DFT results

formula	symmetry	system	lab value	functional	volume [Å³ per atom]
Ni2In-type CaH2	P63/mmc	started as P63/mmc	CaH2 (Pnma): volume = 12.23 Å³/atom (293 K, diffraction)	r²SCAN	11.1